Within PBE+D3, romarchite (SnO) (biaxial ε<sub>∥</sub> = +3.6%, (001) plane) (remark: without LO-TO splitting) is found to have a highest optical phonon frequency at Γ of 367 1/cm.
Within PBE, rutile MgF<sub>2</sub> (ε<sub>biax</sub> = +1.6% in the (001) plane, all other strains zero) (remark: without LO-TO splitting) is found to have a highest optical phonon frequency at Γ of 469 1/cm. Experimentally, unstrained MgF2 (P42/mnm) has a highest zone-centre phonon of 515 cm⁻¹ (polarized Raman scattering at room temperature).
Within PBE, BaMnAsBi (I-4m2) (with the lattice vectors of BaMnSbBi) (remark: without LO-TO splitting) is found to have a highest optical phonon frequency at Γ of 182 1/cm.
InCu<sub>7</sub>O<sub>4</sub> (C2/m) (biaxial ε<sub>∥</sub> = -2%, (001) plane) was studied in r2SCAN (remark: without LO-TO splitting), where its highest optical phonon frequency at Γ equals 665 1/cm.
β-InSe (P63/mmc) (-0.8% biaxial strain in the (0001) plane) was studied in MACE-MPA-0+D3(BJ) (machine-learned potential) (remark: without LO-TO splitting), where its highest optical phonon frequency at Γ equals 226 1/cm. Measurements on unstrained InSe (P63/mmc) find a highest zone-centre phonon of 226.7 cm⁻¹ (single crystal, Raman).
Within PBEsol, B3 MgO (remark: without LO-TO splitting) is found to have a highest optical phonon frequency at Γ of 500 1/cm. In the lab, MgO (rocksalt, Fm-3m) shows a highest zone-centre phonon of 396 cm⁻¹ (single crystal, 300 K, infrared spectroscopic ellipsometry).
A nanosheet of ZrSnS<sub>4</sub> was studied in PET-MAD-S 1.6+D3(BJ) (machine-learned potential) (remark: without LO-TO splitting), where its highest optical phonon frequency at Γ equals 355 1/cm.
Ba<sub>2</sub>SnZrO<sub>6</sub> (P4/mmm) was studied in SevenNet-0 (machine-learned potential) (remark: without LO-TO splitting), where its highest optical phonon frequency at Γ equals 669 1/cm.
Within SevenNet-l3i5 (machine-learned potential), Cu6AlSn (Pmm2) (remark: without LO-TO splitting) is found to have a highest optical phonon frequency at Γ of 279 1/cm.
AlB2-type ScB2 (P6/mmm) (-1% uniaxial strain along [1-100]) was studied in MACE-MPA-0 (machine-learned potential) (remark: without LO-TO splitting), where its highest optical phonon frequency at Γ equals 754 1/cm.
ScGaN<sub>2</sub> (P4/mmm) (with the lattice vectors of ScInN<sub>2</sub>) was studied in PBEsol (remark: without LO-TO splitting), where its highest optical phonon frequency at Γ equals 434 1/cm.
LiPdGa<sub>2</sub> (Fm-3m) was studied in PBEsol (remark: without LO-TO splitting), where its highest optical phonon frequency at Γ equals 358 1/cm.
SnSiC<sub>2</sub> (R3m) (biaxial ε<sub>∥</sub> = +1.6%, (0001) plane) was studied in PET-OMAD-S (machine-learned potential) (remark: without LO-TO splitting), where its highest optical phonon frequency at Γ equals 778 1/cm.
Within GFN1-xTB (tight binding), rock-salt TiN (Fm-3m) (+1% uniaxial strain along [001]) (remark: without LO-TO splitting) is found to have a highest optical phonon frequency at Γ of 296 1/cm.
Within r2SCAN, Nb<sub>3</sub>Ag (Pm-3m) (remark: without LO-TO splitting) is found to have a highest optical phonon frequency at Γ of 220 1/cm.
Within PBEsol, BaSrTi2O6 (R3m) (+2% biaxial strain in the (0001) plane) (remark: without LO-TO splitting) is found to have a highest optical phonon frequency at Γ of 769 1/cm.
LuBiAl2O6 (P4/mmm) (at 10 GPa) was studied in PBE (remark: without LO-TO splitting), where its highest optical phonon frequency at Γ equals 829 1/cm.
Within Stillinger-Weber (force field), cubic CdTe ([110], [001] shear strain component = +3%) (remark: without LO-TO splitting) is found to have a highest optical phonon frequency at Γ of 170 1/cm. In the lab, unstrained CdTe (F-43m) shows a highest zone-centre phonon of 141 cm⁻¹ (Raman scattering).
ScLaAl<sub>2</sub>O<sub>6</sub> (P-3m1) was studied in MACE-MPA-0 (machine-learned potential) (remark: without LO-TO splitting), where its highest optical phonon frequency at Γ equals 786 1/cm.
rock-salt SrTe (Fm-3m) (ε<sub>biax</sub> = +1.6% in the (001) plane, all other strains zero) was studied in LDA (remark: without LO-TO splitting), where its highest optical phonon frequency at Γ equals 128 1/cm.
tetragonal PbTiO3 (P4mm) (+1.6% uniaxial strain along [001], other dimensions held) was studied in PBE (remark: without LO-TO splitting), where its highest optical phonon frequency at Γ equals 756 1/cm. Experiment gives unstrained PbTiO3 (tetragonal perovskite, P4mm) a highest zone-centre phonon of 626.8 cm⁻¹ (ceramic, 300 K, unpolarised Raman).
GeSi<sub>3</sub> (R3m) (1 GPa) was studied in PBEsol (remark: without LO-TO splitting), where its highest optical phonon frequency at Γ equals 497 1/cm. As measured, Si0.75Ge0.25 (diamond-type random alloy, Fd-3m) has a highest zone-centre phonon of 502 cm⁻¹ (film, 300 K, Raman scattering).
InGaS2 (P-6m2) was studied in r²SCAN+D3(BJ)-ATM (remark: without LO-TO splitting), where its highest optical phonon frequency at Γ equals 339 1/cm.
Within GFN1-xTB (tight binding), a nanosheet of WS<sub>2</sub> (-0.5% uniaxial strain along the shortest lattice vector) (remark: without LO-TO splitting) is found to have a highest optical phonon frequency at Γ of 451 1/cm.
AuScSe<sub>2</sub> (P3m1) was studied in PBEsol (remark: without LO-TO splitting), where its highest optical phonon frequency at Γ equals 274 1/cm.
Within PBEsol, ZnAl<sub>2</sub> (P-3m1) (biaxial ε<sub>∥</sub> = -3%, (0001) plane) (remark: doubtful: the k-mesh, or the interpolation on it, may be too coarse; without LO-TO splitting) is found to have a highest optical phonon frequency at Γ of 267 1/cm.
Within PBEsol, HfNbCN (P4/mmm) (remark: without LO-TO splitting) is found to have a highest optical phonon frequency at Γ of 593 1/cm.
Pb<sub>2</sub>SeTe (P4/mmm) was studied in MACE-MPA-0 (machine-learned potential) (remark: without LO-TO splitting), where its highest optical phonon frequency at Γ equals 73 1/cm.
cuprite (Cu<sub>2</sub>O) was studied in PBE (remark: without LO-TO splitting), where its highest optical phonon frequency at Γ equals 618 1/cm. In experiments on Cu2O (Pn-3m), the highest zone-centre phonon is 79 meV (Γ4- (Γ15-) mode).
Al2YLuO6 (Imm2) was studied in MACE-MPA-0 (machine-learned potential) (remark: without LO-TO splitting), where its highest optical phonon frequency at Γ equals 747 1/cm.
Within PET-OMat-S (machine-learned potential), Ta<sub>4</sub>ZrN<sub>5</sub> (P-6m2) (remark: without LO-TO splitting) is found to have a highest optical phonon frequency at Γ of 601 1/cm.
Within PET-MAD-S 1.6 (machine-learned potential), HfZrN2 (P4/nmm) (remark: without LO-TO splitting) is found to have a highest optical phonon frequency at Γ of 501 1/cm.